Computed values

* orthorhombic Zr₄N (space group Cmce): r2SCAN meta-GGA calculated band gap 0.00 eV
* β-RbCrCl₃: HISS (remark: not the ground state) calculated band gap 4.30 eV
* rhombohedral RbInS₂ (space group R3̄m): MN15 calculated band gap 3.97 eV
* hexagonal HfZr₂(101̄0) slab (space group P6/mmm), t_film = 8.6 Å: HSE12s+SOC calculated band gap 0.00 eV [observed: bulk HfZr2 (phase not stated): band gap = 0 eV (a metal, no gap)]
* rhombohedral ordered MgS₀.₅Te₀.₅ (space group R3m): mTASK calculated band gap 4.25 eV
* cubic CoCuAl₂ (space group Fm3̄m): WC calculated band gap 0.00 eV
* rhombohedral BaNiGa₂(112̄0) slab (space group R3̄m), t_film = 4.1 Å: HSE06 hybrid DFT calculated band gap 0.00 eV
* Nb5VW4 (space group P4/mmm), (101) surface, 12.5 Å film: HSE06 hybrid DFT calculated band gap 0.00 eV
* trigonal CdCo₂F₆ (space group P3̄1m): HSEsol calculated band gap 3.59 eV
* orthorhombic CrZrTaC₃(010) slab (space group Imm2), t_film = 8.9 Å: HSE06 hybrid DFT calculated band gap 0.00 eV
* HfTa2Al2 (space group P4/mbm), (101) surface, 10.8 Å film: DFT (PBEsol) calculated band gap 0.00 eV
* trigonal ordered Rb₀.₅K₀.₅AgTe (space group P3̄m1): r2SCAN+D4 calculated band gap 0.87 eV
* orthorhombic Mn₂IrRh₂PtAlGa (space group I2₁2₁2₁): r2SCAN meta-GGA calculated band gap 0.00 eV
* tetragonal ordered Hf₀.₅Zr₀.₅Ir₂Zn (space group I4̄m2): r2SCAN meta-GGA calculated band gap 0.00 eV
* tetragonal TbAgTe₂ (space group P4̄2₁m): HISS (remark: not the ground state) calculated band gap 1.72 eV
* tetragonal barium yttrium tantalate(100) slab, t_film = 5.9 Å: DFT (PBEsol) calculated band gap 3.46 eV [observed: bulk Ba2YTaO6 (Fm-3m): band gap = 4.6 eV (powder, diffuse reflectance)]